DFT results

AgCdInSe3 (space group Cm, #8), Au_Cd center, 1-in-6 replacement
functional: HSE
theoretical max. energy gap near E_F: 0.551 eV
theoretical energy gap between occupied and unoccupied states: 0.000 eV

Pb6S5Te (space group P-3m1, #164)
functional: HSE
theoretical max. energy gap near E_F: 0.915 eV
theoretical energy gap between occupied and unoccupied states: 0.915 eV

RbBaHgBi (space group F-43m, #216)
functional: revM06
theoretical max. energy gap near E_F: 2.137 eV
theoretical energy gap between occupied and unoccupied states: 2.137 eV

BaSrNiMoO6 (space group F-43m)
functional: HSEsol
theoretical max. energy gap near E_F: 3.005 eV
theoretical energy gap between occupied and unoccupied states: 3.005 eV
largest local magnetic moment (spin contribution): 1.720 μB

Y2Tl2SSe3 (space group P3m1, #156)
functional: HSE
theoretical max. energy gap near E_F: 1.851 eV
theoretical energy gap between occupied and unoccupied states: 1.851 eV

hexagonal Gd2O3 (space group P-3m1), Cl substituting for O (4-fold site), 1 in 18
functional: HSE
theoretical max. energy gap near E_F: 4.881 eV
theoretical energy gap between occupied and unoccupied states: 0.000 eV
total magnetization of the cell: 85 μB
largest local magnetic moment (spin contribution): 6.916 μB
measured: undoped Gd2O3 (bixbyite, Ia-3): band gap = 5.3 eV

CsSrF3 (cesium strontium trifluoride) (space group P4/mbm, #127)
functional: r2SCAN0
theoretical max. energy gap near E_F: 9.664 eV
theoretical energy gap between occupied and unoccupied states: 9.664 eV

YbAl3B4O12 (space group R32), neutral Al vacancy, 40-atom cell
functional: HSEsol
remark: 4f levels left out; 4f moments left out
theoretical max. energy gap near E_F: 5.851 eV
theoretical energy gap between occupied and unoccupied states: 0.077 eV
total magnetization of the cell: 3 μB
largest local magnetic moment (spin contribution): 0.514 μB

SnGe5Si8 (space group Cm, #8)
functional: HSE
theoretical max. energy gap near E_F: 0.740 eV
theoretical energy gap between occupied and unoccupied states: 0.740 eV

RbScCr2O8 (space group C2/m, #12), H_i^{×} center, 48-atom simulation cell
functional: HSE
remark: doubtful
theoretical max. energy gap near E_F: 2.400 eV

K2Mn3S4 (space group P2/c, #13), v_S^{×} center (site 2 of 2), 36-atom simulation cell
functional: r2SCAN+rVV10
remark: not the ground state
theoretical max. energy gap near E_F: 0.748 eV
theoretical energy gap between occupied and unoccupied states: 0.748 eV

Sn2Ge6Se7Te (space group Pm, #6), v_Ge^{×} center (site 3 of 6), 32-atom simulation cell
functional: HSE
remark: doubtful: the cells may differ in a second way, such as a distortion that only some of them made, so their differences needn't come from the stated change
theoretical max. energy gap near E_F: 0.302 eV
theoretical energy gap between occupied and unoccupied states: 0.302 eV

Ag2In2SiS6 (space group Cc, #9), Si_S^{×} center (site 2 of 6), 44-atom simulation cell
functional: HISS
theoretical max. energy gap near E_F: 1.186 eV
theoretical energy gap between occupied and unoccupied states: 1.186 eV
measured: undoped Ag2In2SiS6 (monoclinic, Cc): band gap = 2.0 eV

SiTe2, sheet
functional: HSE
theoretical max. energy gap near E_F: 2.292 eV
theoretical energy gap between occupied and unoccupied states: 2.292 eV

Rb2FeSe2O6 (space group R-3m, #166), Ag_Fe center, 1-in-4 replacement
functional: BEEF-vdW
theoretical max. energy gap near E_F: 0.868 eV
theoretical energy gap between occupied and unoccupied states: 0.000 eV

2H ε-gallium monoselenide
functional: PBEsol+D3(BJ)
theoretical max. energy gap near E_F: 0.847 eV
theoretical energy gap between occupied and unoccupied states: 0.847 eV
measured: band gap = 2.1 eV (layered bulk, photoluminescence)